Computed values

Task: estimate the r2SCAN meta-GGA result for WC-type HfN.
Answer: volume 12 Å³/atom
In experiments on HfN (Fm-3m), the volume is 11.53 Å³/atom (diffraction).

Q: What does DFT (PBEsol) give for Cu2InScO4 in P-3m1?
A: The mean electron effective mass is 0.49 m_e.